DFT results

Formula	Space group	System	Theory	Remark	Result	experimental value
2H-SiC	P6₃mc, No. 186	+2.4% (101̄0) biaxial strain, out-of-plane dimension fixed	AM05	-	frequency of the lowest Γ-point optical mode (negative values denote imaginary frequencies) 251.7 1/cm	-
GaAlN2	C2/m	-	DFT-PBEsol	-	frequency of the lowest Γ-point optical mode (negative values denote imaginary frequencies) 156.9 1/cm; ε∞ (isotropic average) 6.508; mean long-wavelength refractive index 2.551	Al0.5Ga0.5N (alloy, P63mc): electronic permittivity 4.4 (film, in the basal plane, infrared ellipsometry)
monoclinic Sn₅ZnSSe₅	Pm, No. 6	-	PET-OMat-S (machine-learned potential)	-	frequency of the lowest Γ-point optical mode (negative values denote imaginary frequencies) 29.42 1/cm	-
Si2GeSn	R3m	+2.4% uniaxial strain along [1-100], other dimensions held	DFT-r2SCAN	doubtful: differences from other cells or methods may come from unequal k-meshes, smearings or other settings	frequency of the lowest Γ-point optical mode (negative values denote imaginary frequencies) 67.51 1/cm	-